| Compound | Space group | Case | Functional | Remark | Result | measured |
|---|---|---|---|---|---|---|
| MnGa2S4 (manganese thiogallate) | No. 164 | - | DFT-LDA | not the ground state | mean density of states in a window of roughly ±0.2 eV centred on EF 0.236 states/eV per atom; spin polarisation in the vicinity of the Fermi level 37.84 %; highest spin magnetic moment among all atomic sites 4.106 μB | - |
| MnIr2Al3 | P4/mmm | - | DFT (PBEsol) | - | polycrystalline shear wave velocity 3.222 km/s; Debye temperature from elastic wave velocities 453.7 K | - |
| Rb2TlPO4 | No. 44 | - | G0W0+BSE | - | binding energy Eb of the lowest-energy direct exciton 1.014 eV; lowest optically allowed excitonic transition energy 4.905 eV; refractive index at λ = 589 nm from the Bethe–Salpeter equation 1.842 | - |
| zinc-blende ZnSe | - | -1% biaxial strain parallel to (110) | HSE06 hybrid DFT | - | calculated band gap 2.44 eV | unstrained ZnSe (zincblende, F-43m): band gap 2.82 eV (0 K) |
| Cs2AuCuSe2 | No. 12 | - | r2SCAN+D3(BJ)-ATM | - | effective mass of electrons 0.37 m₀ | - |
| CsLiMgS2 | No. 119 | - | DFT (PBEsol) | - | average volume per atom 24.0 Å^3/atom | - |
| Cu2SiS3 | No. 44 | - | HSE06 hybrid DFT | - | calculated direct gap Eg,dir 1.232 eV | Cu2SiS3 (Cc): band gap 2.56 eV (powder) |
| H2CdO2 | Cm | +3% biaxial strain in the (001) plane | DFT (PBEsol) | - | static dielectric constant 8.8 | - |
| Ti3TeO5 | P31m | - | SCAN+rVV10 | - | calculated direct gap Eg,dir 1.749 eV | - |
| TlAsF6 (thallium hexafluoroarsenate) | No. 148 | - | DD-RSH-CAM | - | calculated direct gap Eg,dir 8.751 eV | - |
| W3MoSi8 | P4/mmm | - | r2SCAN meta-GGA | - | 300 K lattice-scattering resistivity in the basal plane 14.14 μΩ·cm; ρc (phonon-limited, 300 K) 10.11 μΩ·cm; electron-phonon interaction constant lambda 0.085; electron mean free path (EMFP) at 300 K 44.99 nm | - |
| TiCrNiAl | No. 216 | uniaxial [001] strain of -1.2% | HSE06 hybrid DFT | - | highest spin magnetic moment among all atomic sites 3.759 μB; energy relative to the unstrained structure 0.655 meV/atom; uniaxial stress σ (positive in tension) -1.265 GPa | - |